{"compound": "Cd3SiO5", "space_group": "P4/nmm", "method": "r²SCAN, harmonic", "r2SCAN wavenumber of the lowest Γ-point optical phonon (negative when imaginary) [1/cm]": 44, "ω_max(Γ) (r2SCAN, no LO-TO splitting) [1/cm]": 952, "DFT (r2SCAN) frequency of the lowest-lying period-doubling lattice mode (imaginary taken as negative) [1/cm]": 44, "r²SCAN minimum phonon frequency (negative if imaginary, otherwise set to 0) [1/cm]": 0, "maximum phonon frequency (r2SCAN) [1/cm]": 1013, "r²SCAN mean phonon frequency [1/cm]": 349}
{"compound": "CdPd2Sr2", "space_group": "Immm", "method": "r²SCAN, harmonic", "r2SCAN wavenumber of the lowest Γ-point optical phonon (negative when imaginary) [1/cm]": 77, "ω_max(Γ) (r2SCAN, no LO-TO splitting) [1/cm]": 149, "DFT (r2SCAN) frequency of the lowest-lying period-doubling lattice mode (imaginary taken as negative) [1/cm]": 45, "r²SCAN minimum phonon frequency (negative if imaginary, otherwise set to 0) [1/cm]": 0, "maximum phonon frequency (r2SCAN) [1/cm]": 157, "r²SCAN mean phonon frequency [1/cm]": 96}
{"compound": "ordered Hg0.75Zn0.25Te", "space_group": "I-42m", "method": "r²SCAN+rVV10, harmonic", "r2SCAN wavenumber of the lowest Γ-point optical phonon (negative when imaginary) [1/cm]": 17, "ω_max(Γ) (r2SCAN, no LO-TO splitting) [1/cm]": 176, "DFT (r2SCAN) frequency of the lowest-lying period-doubling lattice mode (imaginary taken as negative) [1/cm]": 13, "r²SCAN minimum phonon frequency (negative if imaginary, otherwise set to 0) [1/cm]": 0, "maximum phonon frequency (r2SCAN) [1/cm]": 181, "r²SCAN mean phonon frequency [1/cm]": 95}
{"compound": "kyawthuite (BiSbO4)", "space_group": "C2/c", "method": "r²SCAN, harmonic", "r2SCAN wavenumber of the lowest Γ-point optical phonon (negative when imaginary) [1/cm]": 59, "ω_max(Γ) (r2SCAN, no LO-TO splitting) [1/cm]": 774, "DFT (r2SCAN) frequency of the lowest-lying period-doubling lattice mode (imaginary taken as negative) [1/cm]": 33, "r²SCAN minimum phonon frequency (negative if imaginary, otherwise set to 0) [1/cm]": 0, "maximum phonon frequency (r2SCAN) [1/cm]": 782, "r²SCAN mean phonon frequency [1/cm]": 351, "experiment": "highest zone-centre phonon = 783 cm⁻¹ (powder, Raman)"}
{"compound": "Al2CuRh3", "space_group": "P4/mmm", "system": "element: Al", "method": "r²SCAN, harmonic", "r2SCAN wavenumber of the lowest Γ-point optical phonon (negative when imaginary) [1/cm]": 116, "ω_max(Γ) (r2SCAN, no LO-TO splitting) [1/cm]": 374, "DFT (r2SCAN) frequency of the lowest-lying period-doubling lattice mode (imaginary taken as negative) [1/cm]": 64, "r²SCAN minimum phonon frequency (negative if imaginary, otherwise set to 0) [1/cm]": 0, "maximum phonon frequency (r2SCAN) [1/cm]": 391, "r²SCAN mean phonon frequency [1/cm]": 216}
{"compound": "double perovskite WMgBa2O6", "space_group": "Fm-3m", "method": "r²SCAN, harmonic", "r2SCAN wavenumber of the lowest Γ-point optical phonon (negative when imaginary) [1/cm]": 122, "ω_max(Γ) (r2SCAN, no LO-TO splitting) [1/cm]": 811, "DFT (r2SCAN) frequency of the lowest-lying period-doubling lattice mode (imaginary taken as negative) [1/cm]": 80, "r²SCAN minimum phonon frequency (negative if imaginary, otherwise set to 0) [1/cm]": 0, "maximum phonon frequency (r2SCAN) [1/cm]": 811, "r²SCAN mean phonon frequency [1/cm]": 323, "experiment": "highest zone-centre phonon = 817 cm⁻¹ (ordered perovskite, nu1 mode of WO6 octahedron, Raman)"}
{"compound": "Ga2Zr2Mg", "space_group": "P4/mbm", "method": "r²SCAN, harmonic", "r2SCAN wavenumber of the lowest Γ-point optical phonon (negative when imaginary) [1/cm]": 116, "ω_max(Γ) (r2SCAN, no LO-TO splitting) [1/cm]": 277, "DFT (r2SCAN) frequency of the lowest-lying period-doubling lattice mode (imaginary taken as negative) [1/cm]": 54, "r²SCAN minimum phonon frequency (negative if imaginary, otherwise set to 0) [1/cm]": 0, "maximum phonon frequency (r2SCAN) [1/cm]": 287, "r²SCAN mean phonon frequency [1/cm]": 177}
{"compound": "Ca2Sb2O7", "space_group": "Imma", "method": "r²SCAN+rVV10, harmonic", "r2SCAN wavenumber of the lowest Γ-point optical phonon (negative when imaginary) [1/cm]": 86, "ω_max(Γ) (r2SCAN, no LO-TO splitting) [1/cm]": 849, "DFT (r2SCAN) frequency of the lowest-lying period-doubling lattice mode (imaginary taken as negative) [1/cm]": 58, "r²SCAN minimum phonon frequency (negative if imaginary, otherwise set to 0) [1/cm]": 0, "maximum phonon frequency (r2SCAN) [1/cm]": 864, "r²SCAN mean phonon frequency [1/cm]": 370}
{"compound": "Ba3Sc(CO3)F7", "space_group": "Cmcm", "method": "r²SCAN+rVV10, harmonic", "r2SCAN wavenumber of the lowest Γ-point optical phonon (negative when imaginary) [1/cm]": 4, "ω_max(Γ) (r2SCAN, no LO-TO splitting) [1/cm]": 1572, "DFT (r2SCAN) frequency of the lowest-lying period-doubling lattice mode (imaginary taken as negative) [1/cm]": -16, "maximum phonon frequency (r2SCAN) [1/cm]": 1605}
{"compound": "Al2GeO5", "space_group": "Pnnm", "method": "r²SCAN, harmonic", "r2SCAN wavenumber of the lowest Γ-point optical phonon (negative when imaginary) [1/cm]": -26, "ω_max(Γ) (r2SCAN, no LO-TO splitting) [1/cm]": 1005, "DFT (r2SCAN) frequency of the lowest-lying period-doubling lattice mode (imaginary taken as negative) [1/cm]": 53, "r²SCAN minimum phonon frequency (negative if imaginary, otherwise set to 0) [1/cm]": -26, "maximum phonon frequency (r2SCAN) [1/cm]": 1006}
{"compound": "Zr3HfO", "space_group": "Pm-3m", "method": "r²SCAN, harmonic", "r2SCAN wavenumber of the lowest Γ-point optical phonon (negative when imaginary) [1/cm]": 136, "ω_max(Γ) (r2SCAN, no LO-TO splitting) [1/cm]": 451, "DFT (r2SCAN) frequency of the lowest-lying period-doubling lattice mode (imaginary taken as negative) [1/cm]": 62, "r²SCAN minimum phonon frequency (negative if imaginary, otherwise set to 0) [1/cm]": 0, "maximum phonon frequency (r2SCAN) [1/cm]": 470, "r²SCAN mean phonon frequency [1/cm]": 203}
{"compound": "Mg3Mn5O16B4", "space_group": "P1", "system": "element: O", "method": "harmonic phonons (r²SCAN, with PBEsol+U's Born charges)", "r2SCAN wavenumber of the lowest Γ-point optical phonon (negative when imaginary) [1/cm]": 95, "ω_max(Γ) (r2SCAN, no LO-TO splitting) [1/cm]": 1410, "DFT (r2SCAN) frequency of the lowest-lying period-doubling lattice mode (imaginary taken as negative) [1/cm]": 57, "r²SCAN minimum phonon frequency (negative if imaginary, otherwise set to 0) [1/cm]": 0, "maximum phonon frequency (r2SCAN) [1/cm]": 1442, "r²SCAN mean phonon frequency [1/cm]": 487}
{"compound": "TlBe2Zr2", "space_group": "Cmmm", "method": "r²SCAN, harmonic", "r2SCAN wavenumber of the lowest Γ-point optical phonon (negative when imaginary) [1/cm]": 95, "ω_max(Γ) (r2SCAN, no LO-TO splitting) [1/cm]": 650, "DFT (r2SCAN) frequency of the lowest-lying period-doubling lattice mode (imaginary taken as negative) [1/cm]": 61, "r²SCAN minimum phonon frequency (negative if imaginary, otherwise set to 0) [1/cm]": 0, "maximum phonon frequency (r2SCAN) [1/cm]": 658, "r²SCAN mean phonon frequency [1/cm]": 275}
{"compound": "ordered Hg0.5Zn0.5Se0.5S0.5", "space_group": "R3m", "system": "element: Hg", "method": "r²SCAN, harmonic", "r2SCAN wavenumber of the lowest Γ-point optical phonon (negative when imaginary) [1/cm]": 31, "ω_max(Γ) (r2SCAN, no LO-TO splitting) [1/cm]": 271, "DFT (r2SCAN) frequency of the lowest-lying period-doubling lattice mode (imaginary taken as negative) [1/cm]": -3, "maximum phonon frequency (r2SCAN) [1/cm]": 291}
{"compound": "Ti4ZnN3", "space_group": "Cmcm", "method": "r²SCAN, harmonic", "r2SCAN wavenumber of the lowest Γ-point optical phonon (negative when imaginary) [1/cm]": 89, "ω_max(Γ) (r2SCAN, no LO-TO splitting) [1/cm]": 602, "DFT (r2SCAN) frequency of the lowest-lying period-doubling lattice mode (imaginary taken as negative) [1/cm]": 49, "r²SCAN minimum phonon frequency (negative if imaginary, otherwise set to 0) [1/cm]": 0, "maximum phonon frequency (r2SCAN) [1/cm]": 622, "r²SCAN mean phonon frequency [1/cm]": 354}
{"compound": "Nb2Mg3O8", "space_group": "I4_1/a", "method": "r²SCAN, harmonic", "r2SCAN wavenumber of the lowest Γ-point optical phonon (negative when imaginary) [1/cm]": 58, "ω_max(Γ) (r2SCAN, no LO-TO splitting) [1/cm]": 859, "DFT (r2SCAN) frequency of the lowest-lying period-doubling lattice mode (imaginary taken as negative) [1/cm]": -40, "r²SCAN minimum phonon frequency (negative if imaginary, otherwise set to 0) [1/cm]": -40, "maximum phonon frequency (r2SCAN) [1/cm]": 869}